Computed values

Within r2SCAN+rVV10, an aluminum atom occupying a zinc lattice site (site 3 of 4) in Cd$_{3}$Zn$_{4}$O$_{7}$ (space group #8) (1 in every 12 substituted) is found to have a substitutional energy of -3.49 eV.
Within vdW-DF2, an iron atom occupying a chromium lattice site in Ba$_{3}$Cr$_{2}$O$_{8}$ (space group #166) (1 in every 4 substituted) (remark: doubtful: it includes the strain energy of another functional's geometry) is found to have a substitutional energy of 3.17 eV.
Within HSE06, SrAuCuGe$_{2}$ (100) (space group #119) (8.7 Å thick) (remark: doubtful) is found to have a density of states within about 0.2 eV of the Fermi energy of 0.315 states/eV per atom.
NbRh (space group P4/mmm) was studied in HSEsol, where its density of states within about 0.4 eV of the Fermi energy equals 0.701 states/eV per atom.
The (111) surface of CrIr3 (space group Pm-3m) (6.5 Å film) was studied in HSE06 (remark: doubtful), where its workfunction equals 4.99 eV.
Within TM, YIrGe (space group #62) is found to have a density of states within about 0.4 eV of the Fermi energy of 0.418 states/eV per atom.
Within HSE06+D3, As$_{2}$OS$_{2}$ (space group #1) is found to have a volume of 21.8 Å³/atom.
Within r2SCAN, a neutral zinc-on-cadmium antisite in ordered Cd$_{0.25}$Zn$_{0.75}$S$_{0.5}$Se$_{0.5}$ (space group #6) (32-site supercell, all Δμ = 0 relative to the elemental phases) is found to have a formation energy E$_{f}$ of -0.23 eV.
Within PBEsol, a silver atom occupying a molybdenum lattice site in TiTa$_{2}$Mo$_{6}$ (space group #162) (1 in every 18 substituted) is found to have a density of states within about 0.4 eV of the Fermi energy of 0.749 states/eV per atom.
KCdCO$_{3}$F (space group #188) was studied in GW (G0W0 from HSE06), where its calculated widest gap in the density of states around E$_{F}$ equals 6.268 eV and its calculated HOMO-LUMO gap equals 6.268 eV. Experimentally, KCdCO3F (P-6m2) has an optical gap of 5.11 eV (powder, diffuse reflectance).
A silicon atom occupying an aluminum lattice site in CaAu$_{8}$Al$_{4}$ (space group #12) (1 in every 8 substituted) was studied in MS1 (remark: doubtful: it includes the strain energy of another functional's geometry), where its substitutional energy equals 1.50 eV.
ordered Sn$_{0.75}$Ge$_{0.25}$Se (space group #13) was studied in PBEsol, where its cell parameter a equals 7.174 Å, its lattice constant b equals 8.275 Å, its lattice parameter c equals 7.164 Å, its crystallographic density D$_{x}$ equals 6.168 g/cm³, its ⟨d$_{NN}$⟩ equals 2.875 Å and its conventional unit cell angle β equals 109.5 degrees.